First-principles data

Task: estimate the r²SCAN+rVV10 result for cubic ScN.
Answer: bulk modulus 217 GPa
In the lab, it shows a bulk modulus of 221 GPa (powder, synchrotron XRD in a diamond anvil cell to 53.9 GPa).